formula & space group & case & theory & remark & result & measured \\
\hline
BaSrHfSnO6 & P4/nmm & - & r²SCAN & doubtful: it includes the strain energy of another functional's geometry & energy relative to the F-43m order 11.23 meV/atom & - \\
tetragonal CsO2 & I4/mmm & pressure: 4 GPa & rSCAN & - & calculated band gap 0.00 eV & - \\
Pb2TiTaO6 & P4/mmm & - & PW91 & - & calculated band gap 0.00 eV & - \\
MgLaLuGe2 & Cmmm & - & PBE & - & density of states within about 0.2 eV of the Fermi level 0.300 states/eV per atom & - \\
Ta2Mo2SSe7 & P3m1 & - & LDA & - & density of states within about 0.4 eV of the Fermi level 0.358 states/eV per atom & - \\
cubic perovskite CsCdF3 & - & biaxially strained by +1% in the (001) plane & PBEsol & doubtful & hole mass (harmonic mean over directions) 0.971 m_e & - \\
fcc Y & Fm-3m & - & PBE & - & volume 32.4 Å³/atom & Y (P63/mmc): volume = 33.01 Å³/atom (diffraction) \\
cubic SrTiO3 & Pm-3m & +2% [001] uniaxial strain & GW (G₀W₀@PBE) & - & calculated band gap 3.11 eV & unstrained SrTiO3 (perovskite, Pm-3m): band gap = 3.25 eV (indirect) \\
InAuAl2P4 & Pmm2 & -2.4% [010] uniaxial strain & MACE-MPA-0 (machine-learned potential) & - & volume 22.0 Å³/atom & - \\
cubic ZnS & - & - & PBEsol & - & volume 19.2 Å³/atom & volume = 19.09 Å³/atom (diffraction) \\
Al2Ge2O5 & P-3m1 & in the Sc2Ge2O5 lattice & rev-vdW-DF2 & - & mean electron effective mass 0.26 m_e & - \\
VRuSi & P-62m & - & r²SCAN+rVV10 & doubtful: it includes the strain energy of another functional's geometry & formation energy -0.52 eV/atom & - \\